Calculated properties

We ran DFT (PBEsol) on La3CuSnS7 (space group P63) and found that its volume is 23 Å³/atom.

We ran hybrid DFT (HSE06) on magnesium orthosilicate (space group P-3m1, trigonal) (-2.4% isotropic strain within the (0001) plane) and found that its volume is 10 Å³/atom. Experimentally, unstrained Mg2SiO4 (Pnma) has a volume of 10.37 Å³/atom (diffraction).

We ran AM05 on AuSbO2 (space group R-3m, rhombohedral) and found that its volume is 18 Å³/atom.

We ran DFT (r2SCAN) on Cr3B4 (space group Immm, orthorhombic) (uniaxial strain ε = -2.4% along [001]) and found that its volume is 8 Å³/atom. In the lab, unstrained Cr3B4 (Immm) shows a volume of 8.20 Å³/atom (diffraction).

When MnPt4CoNi3 (space group Imm2, orthorhombic) (+1% isotropic strain within the (001) plane) is calculated with DFT (r2SCAN), the volume is 13 Å³/atom.

When InAl3PAs3 (space group Pmm2, orthorhombic) is calculated with GFN1-xTB (tight binding), the volume is 23 Å³/atom.

We ran DFT (PBEsol) on Ru3AgCu2 (space group P3m1, trigonal) and found that its volume is 13 Å³/atom.

We ran CHGNet 0.3.0 (machine-learned potential) on orthorhombic barium metasilicate and found that its volume is 17 Å³/atom.

We ran PET-MAD-S 1.6 (machine-learned potential) on Ag2ZnSiO4 (space group Pc, monoclinic) (+0.8% isotropic strain within the (001) plane) and found that its volume is 13 Å³/atom. Experimentally, unstrained Ag2ZnSiO4 (Pc) has a volume of 12.98 Å³/atom (diffraction).

When Lu2Pd3ZnSi4 (space group P-4m2, tetragonal) is calculated with HISS, the volume is 16 Å³/atom.

When Pb3SnSe4 (space group I4/mmm, tetragonal) is calculated with TM, the volume is 28 Å³/atom.

When RhIn2 (space group Fm-3m, cubic) is calculated with hybrid DFT (HSE06), the volume is 21 Å³/atom.

When Ni8Al2P (space group Immm, orthorhombic) (uniaxial strain ε = -1.2% along [100]) is calculated with DFT (r2SCAN), the volume is 11 Å³/atom.

We ran GAM on ThCuPO (space group P4/nmm, tetragonal) (-1% isotropic strain within the (110) plane) and found that its volume is 15 Å³/atom.

When Fe2AgS4 (space group Fd-3m, cubic) is calculated with DFT (r2SCAN) (remark: not the ground state), the volume is 17 Å³/atom.

When Mg3PN3 (space group P63/mmc) (at 6 GPa) is calculated with SCAN, the volume is 12 Å³/atom.

We ran r²SCAN+D3(BJ) on C20H8S2 (space group P21/c) and found that its volume is 10 Å³/atom. Experiment gives it a volume of 10.75 Å³/atom (173 K, diffraction).

We ran DFT (r2SCAN) on Co4Ag3 (space group I4/mmm, tetragonal) (remark: doubtful: it relaxed to a cell whose proportions differ from the given one's by over 8%) and found that its volume is 14 Å³/atom.

When ordered SnS0.75Te0.25 (space group C2/m, monoclinic) is calculated with PET-OMat-S (machine-learned potential), the volume is 27 Å³/atom.

When platinum monoboride (space group R-3m, rhombohedral) is calculated with r²SCAN+rVV10, the volume is 12 Å³/atom. When PtB (P63/mmc) is measured, the volume is 9.91 Å³/atom (diffraction).

We ran DFT (r2SCAN) on HfNb2Ta6C6 (space group Immm, orthorhombic) and found that its volume is 13 Å³/atom.

We ran DFT (PBEsol) on GaAl6P7 (space group R3m, rhombohedral) and found that its volume is 20 Å³/atom.

We ran SevenNet-l3i5 (machine-learned potential) on Sc2MnCuGe4 (space group Amm2, orthorhombic) and found that its volume is 16 Å³/atom.

We ran DFT (PBEsol) on CaSb2O6 (space group P4/mmm) and found that its volume is 13 Å³/atom. In experiments on CaSb2O6 (P-31m), the volume is 13.27 Å³/atom (294 K, diffraction).

When Hf2ZrCo2Ga6 (space group Pmmn, orthorhombic) is calculated with DFT (PBE), the volume is 16 Å³/atom.

We ran DFT (PBEsol) on mercury indium selenide (space group I-4, tetragonal) and found that its volume is 28 Å³/atom. Measurements on it find a volume of 28.00 Å³/atom (diffraction).

We ran DFT (r2SCAN) on BaCu2InS4 (space group I-42m, tetragonal) and found that its volume is 22 Å³/atom.

When Ge3Si2C (space group Cm) (-1% biaxial strain in the (001) plane) is calculated with PET-OMat-S (machine-learned potential), the volume is 18 Å³/atom.

We ran BLYP on Sr2CdZnO2Se2 (space group P3m1, trigonal) and found that its volume is 23 Å³/atom.

When Al3Mo2Cu (space group P4/mmm, tetragonal) (+2% isotropic strain within the (001) plane) is calculated with hybrid DFT (HSE06), the volume is 15 Å³/atom.

When yttrium monocarbide (space group Cmcm, orthorhombic) is calculated with HISS, the volume is 16 Å³/atom.

We ran MACE-MPA-0 (machine-learned potential) on AcCd2BiO6 (space group R3) (R3 order with 40% unlike pairs) and found that its volume is 16 Å³/atom.